Computed values

## NbTa (Cmmm)
PBE results
lowest q = 0 optical phonon frequency ν_opt (minus sign if imaginary): 112.3 cm⁻¹

## Cu (Fm-3m)
optB86b-vdW results
elastic modulus C44: 83.07 GPa
Poisson's ratio (Voigt–Reuss–Hill average): 0.342
polycrystalline longitudinal sound velocity: 4.949 km s⁻¹
v_t (polycrystal): 2.427 km s⁻¹
Debye temperature (elastic): 358.0 K
measured: C44 75.4 GPa (single crystal, 298 K, adiabatic), Poisson's ratio 0.35 (annealed), longitudinal speed of sound 5010 m/s (298 K, rolled), transverse speed of sound 2.27 km/s (298 K), Debye temperature 343 K (calorimetric, low temperature)

## rhombohedral lithium orthotellurate (R-3), +2.4% biaxial strain parallel to (0001)
PBE results
strain along the (0001) plane normal: -1.969 %

## orthorhombic Si2CGe (Pmn21), -1.5% biaxial strain parallel to (001)
PBE results
remark: doubtful
strain energy per atom: 4.721 meV atom⁻¹

## A-type lutetium oxide (P-3m1), (0001) biaxial strain, ε_∥ = +1.5%, ε_⊥ = 0
PBE+D3 results
strain energy per atom: 7.303 meV atom⁻¹
average in-plane stress (tensile positive): 5.679 GPa

## monoclinic ordered Sc0.75In0.25N (C2/m)
PBE results
average electron effective mass: 0.48 m_e

## B1 lanthanum arsenide, (001) biaxial strain, ε_∥ = +4.5%, ε_⊥ = 0
SevenNet-l3i5 (machine-learned potential) results
lowest q = 0 optical phonon frequency ν_opt (minus sign if imaginary): 41.40 cm⁻¹

## tetragonal RuSi2 (I4/mmm)
optB86b-vdW results
remark: doubtful: it includes the strain energy of another functional's geometry
formation energy from the elements: -0.19 eV atom⁻¹
measured: RuSi2 (phase not stated): formation enthalpy -16 kcal/mol (298 K)

## monoclinic MgVAsO6 (Cm)
r2SCAN results
remark: doubtful
hole effective mass (harmonic mean over directions): 4.167 m_e

## Pb2HfZrO6 (Fm-3m), on the lattice of Pb2HfTiO6
PBEsol results
hole effective mass (harmonic mean over directions): 0.410 m_e

## trigonal WVS2Se2 (P3m1)
rev-vdW-DF2 results
electronic DOS in a window of about ±0.2 eV centered on the Fermi energy: 0.289 states/eV per atom
spin polarization near the Fermi level: -39.19 %
highest spin magnetic moment among all atomic sites: 0.730 μ_B

## face-centered cubic ruthenium
r2SCAN results
K_0: 333 GPa
measured: Ru (hcp, P63/mmc): bulk modulus 320.8 GPa

## tetragonal GaAl2Sb3 (I-4m2), uniaxial strain ε = +1% along [001]
PBE results
average electron effective mass: 0.07 m_e

## 8H-ZnS (P63mc), -1% biaxial strain in the (0001) plane
PBE results
mean atomic volume: 19.8 Å³/atom
measured: unstrained ZnS (8-layer polytype, P63mc): volume 19.71 Å³/atom (diffraction)

## monoclinic sodium nickel oxide, -3.6% biaxial strain parallel to (001)
SevenNet-l3i5 (machine-learned potential) results
mean atomic volume: 9.7 Å³/atom
measured: unstrained NaNiO2 (C2/m): volume 9.98 Å³/atom (diffraction)

## HfTiNi2Sn2 (Pmn21)
PET-MAD-S 1.6 (machine-learned potential) results
remark: without LO-TO splitting
maximum zone-center phonon frequency (no LO-TO splitting): 261 cm⁻¹

## BiFeO3 (R3m)
LDA+U results
computed band-gap energy: 1.34 eV

## V3Mn (Cmmm), +2.4% uniaxial strain along [001]
PBE results
length of lattice vector a: 2.909 angstrom
cell length b: 4.197 angstrom
cell length c: 8.337 angstrom
ρ_calc: 6.780 g/cm^3
avg. NN distance r_NN: 2.475 angstrom
smallest first-neighbour distance of manganese: 2.449 angstrom

## LiCrAsI (P3m1)
revPBE results
highest spin magnetic moment among all atomic sites: 2.993 μ_B

## rhombohedral MgSnAs2 (R3m), uniaxial strain ε = +0.75% along [11-20]
PBE results
remark: doubtful
electronic DOS in a window of about ±0.2 eV centered on the Fermi energy: 0.078 states/eV per atom

## ZnCNi3 (Pm-3m)
PBE results
electronic DOS in a window of about ±0.2 eV centered on the Fermi energy: 0.826 states/eV per atom

## orthorhombic silver copper sulfide (Cmcm), (010) biaxial strain, ε_∥ = -3.6%, ε_⊥ = 0
PET-OMAD-S+D3(BJ) (machine-learned potential) results
remark: doubtful: it relaxed to a cell whose proportions differ from the given one's by over 8%
strain energy per atom: 19.94 meV atom⁻¹
average in-plane stress (tensile positive): -5.645 GPa

## tetragonal SnZnSSe (P4/mmm)
r2SCAN results
ρ_calc: 5.660 g/cm^3
avg. NN distance r_NN: 2.757 angstrom
length of lattice vector a: 3.899 angstrom
cell length c: 5.696 angstrom
avg. NN distance at the Sn site (6 neighbors): 2.787 angstrom

## MgSnO2 (P21/m), +2.4% shear strain between [001] and [010]
PBE+D3(BJ) results
strain energy per atom: 1.630 meV atom⁻¹
τ: 1.385 GPa